{"compound": "6H-silicon carbide", "system": "+2.4% equibiaxial strain in (11-20), other strain components zero", "method": "GFN1-xTB (tight binding)", "calculated min. direct gap [eV]": 2.889, "lab value": "unstrained SiC (3C, F-43m): smallest direct gap 6.0 eV (298 K)"}
{"compound": "zinc-blende BeS", "space_group": "F-43m", "system": "+3% uniaxial strain along [111]", "method": "r2SCAN0", "calculated min. direct gap [eV]": 7.345}
{"compound": "antifluorite potassium sulfide", "system": "8 GPa", "method": "GW (G0W0@PBE)", "calculated min. direct gap [eV]": 5.340}
{"compound": "ZnTe", "space_group": "F-43m", "system": "+3% uniaxial strain along [111], other dimensions held", "method": "HSE06@PBE", "calculated min. direct gap [eV]": 1.961, "lab value": "unstrained ZnTe (cubic, F-43m): band gap 2.26 eV (300 K)"}
{"compound": "B1 calcium oxide", "system": "15 GPa", "method": "GW (G0W0@PBE)", "calculated min. direct gap [eV]": 6.261, "lab value": "CaO (NaCl structure, Fm-3m) at ambient pressure: smallest direct gap 6.88 eV (2 K, at X)"}
{"compound": "CsI", "space_group": "Fm-3m", "method": "HSE06@PBE", "calculated min. direct gap [eV]": 4.932, "lab value": "CsI (Pm-3m): band gap 6.14 eV (at 9 K, by three-photon spectroscopy, on a single crystal)"}
{"compound": "half-Heusler LiZnAs", "space_group": "F-43m", "method": "GW (G0W0@PBE)", "calculated min. direct gap [eV]": 1.444, "lab value": "band gap 1.5 eV (direct)"}
{"compound": "ZnBeSeTe", "space_group": "P3m1", "method": "DFT (r2SCAN)", "calculated min. direct gap [eV]": 1.912}
{"compound": "wurtzite aluminum nitride", "space_group": "P6_3mc", "system": "+3% uniaxial deformation along [11-20], cell otherwise fixed", "method": "DFT (PBEsol)", "calculated min. direct gap [eV]": 3.743, "lab value": "unstrained AlN (wurtzite, P63mc): band gap 6.28 eV (300 K)"}
{"compound": "antifluorite magnesium silicide", "system": "uniaxial strain ∥ [001]: -3%", "method": "hybrid DFT (HSE06)", "remark": "doubtful: the step to a band edge, which was taken from another method's bands, may not hold here", "calculated min. direct gap [eV]": 2.604, "lab value": "unstrained Mg2Si (Fm-3m): smallest direct gap 2.17 eV"}
{"compound": "half-Heusler MgLiAs", "method": "hybrid DFT (HSE06)", "calculated min. direct gap [eV]": 2.537}
{"compound": "aluminum antimonide", "space_group": "F-43m", "system": "(001) biaxial strain, ε = +1.5%", "method": "PBE0", "calculated min. direct gap [eV]": 2.819, "lab value": "unstrained AlSb (F-43m): smallest direct gap 2.22 eV (300 K, optical)"}
{"compound": "YGa2N3", "space_group": "I-4m2", "method": "DFT (PBEsol)", "calculated min. direct gap [eV]": 1.630}
{"compound": "rutile germanium dioxide", "system": "+1.5% equibiaxial strain in (001), other strain components zero", "method": "revPBE", "calculated min. direct gap [eV]": 1.123, "lab value": "unstrained GeO2 (rutile, P42/mnm): optical gap 5.35 eV (direct-allowed transition)"}
{"compound": "antifluorite sodium oxide", "system": "uniaxial strain ∥ [001]: -3%", "method": "GW (G0W0@PBE)", "calculated min. direct gap [eV]": 3.744}
{"compound": "cubic calcium fluoride", "system": "2 GPa", "method": "DFT (PBEsol)", "calculated min. direct gap [eV]": 7.607, "lab value": "CaF2 (Fm-3m) at ambient pressure: smallest direct gap 12.1 eV (far-UV reflectance)"}